Au [Fm-3m] by PBE => elastic stiffness c44 29.68 GPa, VRH Poisson's ratio 0.432, longitudinal sound velocity v_l (polycrystalline) 3.090 km/s, S-wave velocity of the polycrystalline material 1.066 km/s, θ_D from elastic constants 138.1 K; vs experiment: C44 = 42 GPa (fcc), Poisson's ratio = 0.44 (fcc), longitudinal speed of sound = 3240 m/s (293 K, hard-drawn), transverse speed of sound = 1.2 km/s (approximate), Debye temperature = 165 K (fcc, 0 K, calorimetric)
KGdIr2Se6 [P4/mmm] by r2SCAN => average DOS within approximately ±0.2 eV of the Fermi level 0.737 states/eV per atom, spin polarization ratio near the Fermi energy -3.36 %
tetragonal BaTiO3 [P4mm], +5.4% shear strain between [110] and [001] by rev-vdW-DF2 (remark: doubtful: the cells may differ in a second way, such as a distortion that only some of them made, so their differences needn't come from the stated change) => computed smallest valence-to-conduction band gap at the same k-point 2.708 eV; vs experiment: unstrained BaTiO3 (tetragonal, P4mm): smallest direct gap = 3.13 eV (single crystal, 298 K, from k^2 extrapolation, optical absorption edge)
zinc-blende AlP [F-43m], -4.5% uniaxial strain along [110] by RPBE => energy difference ΔE with respect to the unstrained lattice 17.89 meV per atom, stress along the uniaxial loading direction (positive for tension) -6.056 GPa
Sr2BiNbO6 (strontium bismuth niobium oxide) [Pmm2] by HSE06@PBE => computed smallest valence-to-conduction band gap at the same k-point 3.185 eV
BiTaO4 [P-4m2] by PBE => cell volume per atom 12.8 Å³/atom; vs experiment: BiTaO4 (Pnna): volume = 13.72 Å³/atom (diffraction)
MgAl2O4 spinel by LDA (remark: doubtful: it includes the strain energy of another functional's geometry) => relative total energy (Imma phase taken as zero) -44.03 meV per atom
HfTiO4 [I-4m2], +3% uniaxial strain along [001], other dimensions held by RPBE => energy difference ΔE with respect to the unstrained lattice 6.965 meV per atom, stress along the uniaxial loading direction (positive for tension) 5.859 GPa
CSi3 [P3m1], [0001] axis strained uniaxially by +2.4% by PET-OMAD-S (machine-learned potential) => cell volume per atom 14.6 Å³/atom
RbSnBr3 (rubidium tin bromide) [Pm-3m], ε_biax = +0.5% in the (111) plane by PBE => cell parameter a 5.886 Å, volumetric mass density 3.615 g/cc, ⟨d_NN⟩ 3.183 Å, smallest first-neighbour distance of rubidium 4.146 Å, d_max from Rb to its first coordination shell 4.178 Å, strain along the (111) plane normal -0.670 %
ordered Ga0.5Sc0.5N [P-4m2] by WC => cell volume per atom 13.0 Å³/atom
Zn3S2Te [I-4m2], ε_biax = -4.5% in the (001) plane by PBE => energy difference ΔE with respect to the unstrained lattice 25.19 meV per atom, average in-plane stress (tensile positive) -4.083 GPa
Ge2BiSb3Te8 [Pm] by rev-vdW-DF2 => computed energy band gap 0.26 eV
ordered HfS1.75Se0.25 [Pm] by PBE+D3(BJ) => avg. NN distance at the Hf site (6 neighbors) 2.553 Å
intermetallic CoFe [Pm-3m], at 6 GPa by r2SCAN => computed energy band gap 0.00 eV; vs experiment: CoFe (phase not stated) at ambient pressure: band gap = 0 eV (metallic, no gap)
Cu2MnN2 (copper manganese nitride) [P-3m1] by SevenNet-l3i5 (machine-learned potential) (remark: doubtful: it relaxed to a cell whose proportions differ from the given one's by over 8%) => lowest optical phonon frequency at Γ (imaginary shown as negative) -91.53 cm⁻¹